pyrite-type MnTe2 (space group Pa-3) | optB88-vdW | calculated band gap 0.00 eV
Hg3AsS4Cl (space group P6_3mc, #186), based on the r2SCAN crystal structure | CAM-B3LYP | calculated band gap 4.99 eV [measured: optical gap = 2.41 eV (taken as an indirect gap, at room temperature, from a Tauc plot of absorption, on a single crystal)]
Si-I | LDA | calculated band gap 0.44 eV [measured: band gap = 1.1 eV (crystalline)]
cubic Cs2SnBr6, structure relaxed with r2SCAN+rVV10 | CAM-B3LYP | calculated band gap 5.03 eV